Experiment gives InBi (P4/nmm) a = 5.01, c = 4.782 Å (300 K, quoted from Kubiak and Janczak). DFT-PBEsol predicts that InBi (P4/nmm) has an a-axis lattice constant of 4.896 Å and a c of 4.885 Å.